Simulation summary

formula, symmetry, system, functional, remark, result, lab value
CrKF6, "R-3, rhombohedral", spins up-up-down, GGA-PBEsol, -, density of states N(E) averaged over approximately E_F ± 0.4 eV 0.519 states/eV per atom; DOS spin polarization near E_F 32.44 %; largest atomic spin magnetic moment 0.813 μB; total energy with respect to the solution started from parallel spins 19.23 meV per Cr atom, -
urea phase IV (CH4N2O), -, at 1 GPa, rVV10, doubtful, unit-cell edge length a 3.625 Å; lattice parameter b 7.196 Å; relative volume change -5.556 %, -
VSc4P5, "Immm, orthorhombic", -, SevenNet-l3i5 (machine-learned potential), -, VRH shear modulus G 36.32 GPa; E_Hill 96.79 GPa; Hill-averaged Poisson ratio 0.332; longitudinal sound velocity v_l (polycrystalline) 6.371 km s⁻¹; transverse acoustic velocity v_T in polycrystalline form 3.192 km s⁻¹; elastic Debye temperature θ_D 407.0 K, -
Cu3Pt4, "R3, rhombohedral", -, MS-B86bl, doubtful: it includes the strain energy of another functional's geometry, heat of formation -0.12 eV per atom, -
VMo3, Fm-3m, at 5 GPa, HSE06 hybrid DFT, -, calculated energy gap 0.00 eV, -
AlFeRuCr, "F-43m, cubic", -, WC, -, density of states N(E) averaged over approximately E_F ± 0.2 eV 0.832 states/eV per atom; mean carrier speed at the Fermi energy 1.447 10⁵ m/s; DOS spin polarization near E_F 89.57 %; largest atomic spin magnetic moment 1.106 μB, -
Pb3Cd2Sn3S8, Cm, -, GGA-PBEsol, -, heat of formation -0.50 eV per atom, -
SnGa4Te7, Pc, -, MACE-MPA-0+D3(BJ) (machine-learned potential), without LO-TO splitting, highest Γ-point phonon frequency 224 cm-1, -
Ni3Cu6Sn2Bi, P3m1, -, GGA-PBEsol, -, average volume per atom 13.9 Å^3/atom, -
C6H5FN2, "P-1, triclinic", -, rVV10, doubtful, hole conductivity effective mass (directional harmonic mean) 4.380 m_0, -
Cu3Pd5, "C2/m, monoclinic", -, rev-vdW-DF2, doubtful: it includes the strain energy of another functional's geometry, heat of formation 0.01 eV per atom, -
ZrSc4N5, "I4/m, tetragonal", "+1% biaxial strain in the (100) plane, other dimensions held", GGA-PBEsol, -, density of states N(E) averaged over approximately E_F ± 0.2 eV 0.145 states/eV per atom; ΔE vs. the undeformed cell 3.877 meV atom⁻¹; average in-plane stress (tensile positive) 5.382 GPa, -
C20H18, "C2, monoclinic", at 3 GPa, HSE06+D3(BJ), -, calculated energy gap 3.62 eV, -
In4Au5AgSb4, "P-1, triclinic", at 3 GPa, BEEF-vdW, -, calculated energy gap 0.00 eV, -
Al3Pd2RhY2La, "Amm2, orthorhombic", +1.5% uniaxial strain along [001], r2SCAN meta-GGA, -, maximum first-shell La–neighbour separation r_max 3.386 Å, -
Co3MnHf2, "R-3m, rhombohedral", "-1.5% biaxial strain in the (0001) plane, other dimensions held", PBEsol+DMFT, -, max. long-lived d moment (PM state) 1.474 μB; largest instantaneous d-shell magnetic moment 2.400 μB; mass enhancement m*/m 2.103, -
PdAg2CuSn2, Immm, on the lattice of NiAg2CuSn2, r2SCAN meta-GGA, -, density of states N(E) averaged over approximately E_F ± 0.2 eV 0.350 states/eV per atom, -
C2Cl16Si6, "P-1, triclinic", at 3 GPa, rVV10, -, average volume per atom 21.3 Å^3/atom, -
ZnPdCoO4, "Imma, orthorhombic", -, BEEF-vdW, -, density of states N(E) averaged over approximately E_F ± 0.4 eV 0.377 states/eV per atom, -
UB2C, Pmma, -, HSE06 hybrid DFT, -, calculated energy gap 0.00 eV, "UB2C (β, rhombohedral, R-3m): band gap = 0 eV (a metal, no gap)"
Co2Pt2Ni, Imm2, -, SCAN+rVV10, -, density of states N(E) averaged over approximately E_F ± 0.2 eV 0.869 states/eV per atom; DOS spin polarization near E_F -64.24 %; largest atomic spin magnetic moment 2.064 μB, -
ordered Sr0.5Ca0.5Y2O4, "F-43m, cubic", -0.8% biaxial strain in the (001) plane, GGA-PBEsol, -, average volume per atom 15.9 Å^3/atom, -
BiSbSe3, "Cm, monoclinic", -, HSE12s, -, calculated energy gap 0.95 eV, -
W2V6Ti3Ta, "R-3m, rhombohedral", R-3m order with 50% unlike pairs, SevenNet-l3i5 (machine-learned potential), -, transverse acoustic velocity v_T in polycrystalline form 2.198 km s⁻¹; elastic Debye temperature θ_D 296.7 K, -
TiC, "P6_3/mmc, hexagonal", at 2 GPa, rMS-RPBEl, -, density of states N(E) averaged over approximately E_F ± 0.2 eV 0.248 states/eV per atom; mean carrier speed at the Fermi energy 4.446 10⁵ m/s, -
La2NBi, "P4/nmm, tetragonal", -, rev-vdW-DF2, -, heat of formation -1.31 eV per atom, -
Lu2SSe2, Immm, "+2% uniaxial strain along [001], other dimensions held", GGA-PBEsol, -, calculated E_g^dir 1.261 eV, -
SnSe2, "R-3m, rhombohedral", -, r²SCAN+rVV10, -, average volume per atom 26.8 Å^3/atom, SnSe2 (P-3m1): volume = 25.64 Å³/atom (diffraction)
TiF3Cl, Pm-3m, -, r2SCAN meta-GGA, -, calculated energy gap 0.00 eV, -
AlCu2Sr2, "R-3m, rhombohedral", "+2.4% biaxial strain in the (0001) plane, other dimensions held", HSE06 hybrid DFT, -, calculated energy gap 0.00 eV, -
CdPb4S5, "I4, tetragonal", -, GGA-PBEsol, -, elastic Debye temperature θ_D 217.4 K, -
ordered LiAlSe0.5S1.5, "Fmm2, orthorhombic", P1 order with 67% unlike pairs, HSE06 hybrid DFT, -, ΔE vs. C2 order 22.76 meV atom⁻¹, -